Calculated properties

Sr2HfNbSe6 in P4/mmm was studied in MACE-MPA-0 (machine-learned potential), where its cell volume per atom equals 27.2 Å^3/atom. Within GGA-PBEsol, CsSrP in P4/nmm is found to have a cell volume per atom of 37.5 Å^3/atom. HfZr2Se6 in P-3m1 was studied in r²SCAN, where its cell volume per atom equals 23.5 Å^3/atom. Cd2Be4Se3Te3 in P3m1 was studied in HSE, where its cell volume per atom equals 23.5 Å^3/atom. Within Stillinger-Weber (force field), Hg3ZnSe4 in Amm2 (+1.5% isotropic strain within the (100) plane) is found to have a cell volume per atom of 27.2 Å^3/atom. Within GGA-PBEsol, RbCoO6I in P312 is found to have a cell volume per atom of 15.3 Å^3/atom. Within PET-MAD-S 1.6 (machine-learned potential), ZrAuSn in Pnma (remark: doubtful: it relaxed to a cell whose proportions differ from the given one's by over 8%) is found to have a cell volume per atom of 21.0 Å^3/atom. Within r²SCAN, NbAu4 in R-3m is found to have a cell volume per atom of 17.6 Å^3/atom. Within r²SCAN, Ta3VCo2 in Fmm2 (uniaxial strain ε = +1.5% along [001]) is found to have a cell volume per atom of 14.7 Å^3/atom. TaNbWMo in F-43m (uniaxial strain ε = +0.75% along [001]) was studied in HISS, where its cell volume per atom equals 16.6 Å^3/atom. Within r²SCAN, GaAlNSb in Pmc2_1 is found to have a cell volume per atom of 18.4 Å^3/atom. MgTiAg4 in Cmmm was studied in r²SCAN, where its cell volume per atom equals 17.1 Å^3/atom. Sn2TiGe3Se12 in P1 was studied in r²SCAN, where its cell volume per atom equals 29.5 Å^3/atom. Cr3W6Re2 in C2/m was studied in HISS, where its cell volume per atom equals 14.5 Å^3/atom. Within SevenNet-0 (machine-learned potential), Hf4NiP in P4/mcc is found to have a cell volume per atom of 18.0 Å^3/atom. Hf4TiBN4 in I4/m was studied in vdW-DF2, where its cell volume per atom equals 12.5 Å^3/atom. Within PET-MAD-S 1.6 (machine-learned potential), Sc8Fe3RuPd4 in I4/mmm (at 12 GPa) is found to have a cell volume per atom of 15.1 Å^3/atom. Zr3TiSe4 in Fdd2 (-1.6% biaxial strain in the (100) plane) was studied in r²SCAN, where its cell volume per atom equals 19.1 Å^3/atom. Within HSE, NpPd2Si2 in I4/mmm (+3.6% isotropic strain within the (110) plane) (remark: not the ground state) is found to have a cell volume per atom of 18.0 Å^3/atom. Within LDA, LaSiO in R-3m is found to have a cell volume per atom of 19.3 Å^3/atom. Within r²SCAN, LiYbMn2P2 in P-3m1 (remark: not the ground state; doubtful) is found to have a cell volume per atom of 13.7 Å^3/atom. Within r²SCAN, Cd2Zn2Se3Te in C2 (+0.5% isotropic strain within the (001) plane) is found to have a cell volume per atom of 27.2 Å^3/atom. V3Pd2Pt in P4/mmm was studied in rSCAN, where its cell volume per atom equals 13.9 Å^3/atom. Within MEAM (force field), L12 VPd3 (+0.5% isotropic strain within the (001) plane) is found to have a cell volume per atom of 14.5 Å^3/atom. Experimentally, unstrained VPd3 (I4/mmm) has a volume of 14.34 Å³/atom (diffraction).